compound & space group & case & functional & calculated energy gap [eV] & observed \\
\hline
NY$_{2}$ & R$\bar{3}$m, rhombohedral & in the In$_{2}$N lattice & r²SCAN & 0.00 & - \\
AgGa$_{2}$Ti$_{2}$Zn & P$\bar{6}$m2, hexagonal & pressurized to 12 GPa & rev-vdW-DF2 & 0.00 & - \\
beta-Mg$_{2}$O$_{7}$V$_{2}$ & - & under biaxial strain of -3% in the (010) plane & rev-vdW-DF2 & 2.70 & - \\
SSn$_{2}$Te & Pmn2$_{1}$, orthorhombic & - & rVV10 & 0.44 & - \\
AsCa$_{4}$P$_{11}$ & P1, triclinic & under biaxial strain of +2% in the (100) plane & HSE06 & 1.75 & - \\
GeIKO$_{6}$ & P312, trigonal & uniaxial strain ε = +2.4% along [1$\bar{1}$00] & HSE06 & 4.62 & - \\
K2NiF4-type Ba$_{2}$O$_{4}$Sn & - & - & HSE06 & 4.43 & - \\
F$_{6}$MgTi & C2/m, monoclinic & - & GGA-PBEsol & 4.72 & - \\
La$_{2}$NiRh$_{3}$ & R$\bar{3}$m, rhombohedral & - & HSE06 & 0.00 & - \\
MgZn2S3 & P31m & - & MN12-SX & 3.50 & - \\
GaSbZr$_{6}$ & Pm$\bar{3}$, cubic & in the Ta$_{6}$GaSb lattice & HSE06 & 0.00 & - \\
GeSi$_{3}$Sn$_{2}$ & P3m1, trigonal & - & LDA & 0.00 & - \\
Pb$_{5}$SSe$_{3}$Te & R3m, rhombohedral & - & HSE06 & 0.84 & - \\
CsKS & R$\bar{3}$m, rhombohedral & in the CsKSe lattice & HISS & 3.13 & - \\
AsBiCaO$_{6}$ & P312, trigonal & under biaxial strain of -0.5% in the (11$\bar{2}$0) plane & RS-DDH & 4.02 & - \\
Rh$_{2}$TaW$_{3}$ & Fmm2, orthorhombic & - & BEEF-vdW & 0.00 & - \\
HfGe2 & Cmcm & +2% uniaxial strain along [001] & HSE03+SOC & 0.00 & unstrained HfGe2 (Cmcm): band gap = 0 eV (a metal, no gap) \\
Ca$_{2}$SSe & R3m, rhombohedral & - & LC-ωPBE & 8.00 & - \\
AuMg$_{2}$Sr & Cmcm, orthorhombic & - & PBEsol+U & 0.00 & - \\
CaCl$_{3}$Cs & P4/mbm, tetragonal & - & DD-r²SCANH & 8.79 & - \\
NiO$_{8}$Re$_{2}$ & P$\bar{3}$m1, trigonal & +3% (0001) biaxial strain, out-of-plane dimension fixed & GW (G0W0 from r²SCAN) & 5.08 & - \\
BrOY & P4/nmm, tetragonal & in the LaOBr lattice & HSE06 & 4.89 & - \\
Al$_{2}$As$_{3}$Ga & Imm2, orthorhombic & - & HSE06 & 2.10 & - \\
N$_{2}$NaP & Fd$\bar{3}$m, cubic & - & HSE06 & 1.60 & - \\
Ca3CdO4 & Pmmm & -1.5% biaxial strain in the (001) plane, other dimensions held & HSE06 & 3.81 & - \\
Ba$_{4}$ClF$_{7}$ & Pm, monoclinic & - & r²SCAN+D3(BJ) & 6.72 & - \\
S$_{2}$SeZn$_{3}$ & P3m1, trigonal & under biaxial strain of +3% in the (0001) plane & GW (G0W0 from PBE) & 2.57 & - \\
chalcopyrite As$_{2}$SnZn & I$\bar{4}$2d, tetragonal & under biaxial strain of +1% in the (001) plane & HSE06 & 0.55 & unstrained As2SnZn (I-42d): band gap = 0.7 eV (polycrystal, thermal gap from Arrhenius slope of high-temperature conductivity) \\
Mo$_{3}$Se$_{7}$TaTe & P3m1, trigonal & pressurized to 4.5 GPa & HSE06+D3(BJ) & 0.00 & - \\
Cd$_{2}$Mg$_{2}$SSe$_{3}$ & P1, triclinic & - & HSE06 & 2.19 & - \\
BiO$_{4}$Rb$_{2}$Sb & C2, monoclinic & uniaxial strain ε = +3% along [100] & HSE06 & 2.99 & - \\
infinite-layer LaNiO$_{2}$ & - & -3% (100) biaxial strain, out-of-plane dimension fixed & HSE06 & 0.00 & - \\